Computed values

Crystal	Symmetry	System	Theory	Remark	Result	experimental value
fluorite PrO2	Fm-3m	at 8 GPa	DFT-r2SCAN	-	cell volume per atom 12.6 Å³ per atom	PrO2 (Fm-3m) at ambient pressure: volume 13.08 Å³/atom (diffraction)
ReO3-type aluminum trifluoride	-	-	GW (G0W0 from PBEsol)	-	calculated E_g (direct) 13.16 eV	AlF3 (R-3c): band gap 11.0 eV (approximate value)
ordered AlP0.25As0.5Sb0.25	Pmm2, No. 25	under biaxial strain of +3% in the (001) plane	DFT-PBEsol	-	calculated band gap E_g 0.71 eV	-
Ga5AlPAs5	P3m1, No. 156	[1-100] axis strained uniaxially by +0.5%	SevenNet-0 (machine-learned potential)	-	strain-induced change in total energy 0.138 meV atom⁻¹; uniaxial normal stress (compression negative) 0.381 GPa	-
LiFeNbO4	Imma	-	DFT (LDA)	-	formation energy -2.31 eV/atom	-
Mg3H4O5	P-3m1, No. 164	-	PBE+D3(BJ)	-	cell volume per atom 8.2 Å³ per atom	-
LaSc3N4	Cmmm, No. 65	Imma-type order, 42% pairs of dissimilar atoms	PET-OMAD-S (machine-learned potential)	-	cell volume per atom 12.9 Å³ per atom	-
Ca2Mg4AsBi3	Cm, No. 8	-	DFT-PBE	-	cell length a 17.19 Å; lattice parameter b 4.686 Å; unit-cell parameter c 8.116 Å; calculated density 5.056 g/cm^3; avg. NN distance r_NN 2.902 Å; conventional unit cell angle β 118.0 degrees	-
Mn3GaN (manganese gallium nitride)	Pm-3m, No. 221	under biaxial strain of +1.5% in the (001) plane	DFT (LDA)	-	calculated band gap E_g 0.00 eV	-
Fe11ZnO16	P-4m2, No. 115	-	PBE+U	-	magnetic moment 1.86 μB per atom	Zn0.25Fe2.75O4 (alloy, Fd-3m): saturation moment per atom 0.6462 μB (nanostructure, 5 K, magnetometry)
TiAu2	I4/mmm, No. 139	under biaxial strain of +1.6% in the (001) plane	MACE-MPA-0 (machine-learned potential)	-	lowest ω_opt(Γ) (< 0 if imaginary) 107.1 cm⁻¹	-
TiSiC2	P3m1, No. 156	under biaxial strain of -1.2% in the (0001) plane	GLLB-SC	-	hole effective mass m_h* harmonically averaged over directions 1.257 m₀	-
rhombohedral barium titanium oxide	-	[0001] axis strained uniaxially by +2%	DFT-PBE	without LO-TO splitting	highest phonon wavenumber at q = 0 (without LO–TO splitting) 563 cm⁻¹	unstrained BaTiO3 (R3m): highest zone-centre phonon 522 cm⁻¹ (single crystal, Raman scattering)
Ba3Zr2SnO9	P4/mmm	-	DFT-r2SCAN	doubtful: it includes the strain energy of another functional's geometry	formation energy -3.25 eV/atom	-
Al2NP	P3m1, No. 156	under biaxial strain of -1% in the (0001) plane	DFT-PBEsol	-	strain-induced change in total energy 2.237 meV atom⁻¹; mean in-plane stress (negative in compression) -2.354 GPa	-
Li3CaMnN3	R-3, No. 148	-	DFT-PBE	-	formation energy -0.71 eV/atom	-